Computed values

Task: estimate the DD-RSH-CAM result for Rb2SeBr4 (I4/mmm, No. 139).
Answer: calculated minimum direct energy gap 4.434 eV

Q: What does hybrid DFT (HSE06) give for GaAl3N2P2 (P3m1, No. 156) (+1.5% (0001) biaxial strain)?
A: The calculated minimum direct energy gap is 0.268 eV, the E(ε) − E(0) is 4.612 meV per atom and the ⟨σ_∥⟩ (tension positive) is 3.173 GPa.

Q: What does hybrid DFT (HSE06) give for Ba4SeTe3 (Pmmm, No. 47) (-1.6% (001) biaxial strain)?
A: The calculated minimum direct energy gap is 2.280 eV.

Q: What does DD-RSH-CAM give for KBiSe2 (R3m, No. 160) (under an applied pressure of 1.5 GPa)?
A: The calculated minimum direct energy gap is 2.149 eV.
Experimentally, KBiSe2 (alloy, Fm-3m) at ambient pressure has a band gap of 0.84 eV (diffuse reflectance).

Task: estimate the hybrid DFT (HSE06) result for Mg2Zn2STe3 (Pmm2, No. 25).
Answer: calculated minimum direct energy gap 2.097 eV

Task: estimate the HSEsol result for Sn2Ge3S2Se3 (R3m, No. 160) (-2.25% [0001] uniaxial strain, lateral dimensions fixed).
Answer: calculated minimum direct energy gap 0.419 eV

Q: What does DFT (LDA) give for CsRbCaFI3 (Imm2, No. 44)?
A: The calculated minimum direct energy gap is 3.449 eV.

Task: estimate the hybrid DFT (HSE06) result for Pb3Sn2S4Se (R3m, No. 160) (-0.8% (0001) biaxial strain).
Answer: calculated minimum direct energy gap 0.300 eV

Q: What does r2SCANh give for Ga3SbAs2 (I-4m2, No. 119)?
A: The calculated minimum direct energy gap is 0.934 eV.

Task: estimate the CAM-B3LYP result for MgPb3Ga4O10 (P1, No. 1).
Answer: calculated minimum direct energy gap 7.078 eV

Q: What does hybrid DFT (HSE06) give for Rb4SeTe (R-3m)?
A: The calculated minimum direct energy gap is 2.651 eV, the Voigt–Reuss–Hill shear modulus is 6.19 GPa, the modulus of elasticity (Hill average) is 16.09 GPa, the single-crystal elastic constant C11 is 20.97 GPa, the single-crystal elastic constant C12 is 9.26 GPa and the single-crystal elastic constant C13 is 9.58 GPa.

Task: estimate the DFT (PBEsol) result for CsRb2Ir3Se6 (Cm, No. 8) (lattice parameters set to CsRb2Ir3S6 values).
Answer: calculated minimum direct energy gap 1.103 eV

Task: estimate the DFT (r2SCAN) result for yttrium oxyorthogermanate (Y2GeO5) (Cmc21, No. 36) (-1% (001) biaxial strain).
Answer: calculated minimum direct energy gap 3.040 eV

Task: estimate the hybrid DFT (HSE06) result for LiZn2InSe4 (I-42m, No. 121).
Answer: calculated minimum direct energy gap 2.433 eV

Task: estimate the hybrid DFT (HSE06) result for Si5Ge3Sn2 (R3m, No. 160) (under an applied pressure of 2 GPa) (remark: doubtful).
Answer: calculated minimum direct energy gap 0.280 eV

Task: estimate the DD-r2SCANH result for Zr3Pd4As4 (I-42m, No. 121).
Answer: calculated minimum direct energy gap 1.173 eV

Q: What does DFT (PBEsol) give for BeSnAs2 (I-42d) (on the lattice of BeSnP2)?
A: The calculated minimum direct energy gap is 0.526 eV.

Q: What does hybrid DFT (HSE06) give for RhAsSe (P213, No. 198) (+0.75% (111) biaxial strain)?
A: The calculated minimum direct energy gap is 1.960 eV.

Q: What does mBJ give for InAl3P2SbAs (Amm2, No. 38) (under an applied pressure of 3 GPa)?
A: The calculated minimum direct energy gap is 0.691 eV.

Q: What does GW (G₀W₀@PBE) give for GeO2 (P21/c) (on the lattice of TiO2)?
A: The calculated minimum direct energy gap is 2.338 eV.
When unstrained GeO2 (rutile, P42/mnm) is measured, the band gap is 4.68 eV.

Task: estimate the hybrid DFT (HSE06) result for Sc3InN4 (I4/mmm, No. 139) (under uniaxial strain of +1% in the [001] direction).
Answer: calculated minimum direct energy gap 1.812 eV

Task: estimate the hybrid DFT (HSE06) result for Ga2AlP2As (Imm2) (+2% biaxial strain in the (010) plane).
Answer: calculated minimum direct energy gap 2.267 eV

Q: What does DFT (r2SCAN) give for W3MoS5Se3 (P3m1, No. 156)?
A: The calculated minimum direct energy gap is 1.275 eV.

Q: What does HSE06+D3(BJ) give for AsF4 (P1, No. 1)?
A: The calculated minimum direct energy gap is 7.102 eV.

Task: estimate the hybrid DFT (HSE06) result for Ga2AlAs3 (P3m1) (at 2 GPa).
Answer: calculated minimum direct energy gap 1.864 eV

Task: estimate the DD-r2SCANH result for LiCuS (F-43m, No. 216).
Answer: calculated minimum direct energy gap 2.360 eV

Task: estimate the HISS+SOC result for tin monotelluride (SnTe) (Pnma, No. 62) (under an applied pressure of 1 GPa).
Answer: calculated minimum direct energy gap 0.829 eV
When SnTe (rock salt, Fm-3m) at ambient pressure is measured, the band gap is 0.18 eV.

Task: estimate the Hartree-Fock+SOC result for SrYCuSe3 (Cmcm).
Answer: calculated minimum direct energy gap 8.104 eV

Task: estimate the hybrid DFT (HSE06) result for MgO (P42/mnm).
Answer: calculated minimum direct energy gap 5.131 eV
When MgO (Fm-3m) is measured, the band gap is 7.8 eV (direct).

Q: What does rSCAN give for CaS2 (I4/mcm) (on the lattice of SrS2)?
A: The calculated minimum direct energy gap is 2.397 eV.

Q: What does WC give for LaAlTa2O8 (Cmmm, No. 65)?
A: The calculated minimum direct energy gap is 2.488 eV.

Q: What does MS0 give for SrScAgS3 (Cmcm, No. 63)?
A: The calculated minimum direct energy gap is 1.965 eV.